First-principles data

* CrNaO6Si2 pyroxene: PBE spin moment per Cr atom 2.35 μ_B [expt.: ordered moment 2.3 μB (for Cr)]
* orthorhombic Ruddlesden–Popper La4Ni3O10 in Cmce: PBE+D3 calculated band gap 0.00 eV
* BiEuO9W2 in Pnma: r²SCAN cohesive energy (E_c) 5.91 eV atom⁻¹
* goslarite (ZnSO4·7H2O): HSE06+D3 calculated band gap 6.92 eV
* hexagonal CuSe: optB86b-vdW calculated band gap 0.00 eV
* alpha-ILiO3: r²SCANh volume 13.2 Å^3/atom [expt.: volume 13.44 Å³/atom (diffraction)]
* Heusler MnRu2Si: LDA volume 12.2 Å^3/atom
* Sn3Zr5 in P63/mcm: vdW-DF3-opt2 ΔE_f -0.59 eV atom⁻¹ [expt.: formation enthalpy -569.6 kJ/mol (direct synthesis calorimetry)]
* FeB-type SiTh: PET-OMat (a learned potential that was trained on PBE), at its own relaxed structure and not DFT's ΔE_f -0.69 eV atom⁻¹ [expt.: formation enthalpy -30.6 kcal/mol (298 K)]
* wurtzite MgTe, r2SCAN+rVV10 optimized structure: PBEsol-1/2 calculated lowest direct bandgap 4.01 eV [expt.: band gap 3.49 eV (β, wurtzite, direct)]
* rock-salt HNa: AM05 volume 14.2 Å^3/atom [expt.: volume 14.53 Å³/atom (diffraction)]
* S3SnTl2 in C2/m, r2SCAN+rVV10 optimized structure: DD-RSH-CAM with spin-orbit coupling calculated band gap 1.36 eV [expt.: band gap 1.44 eV (indirect)]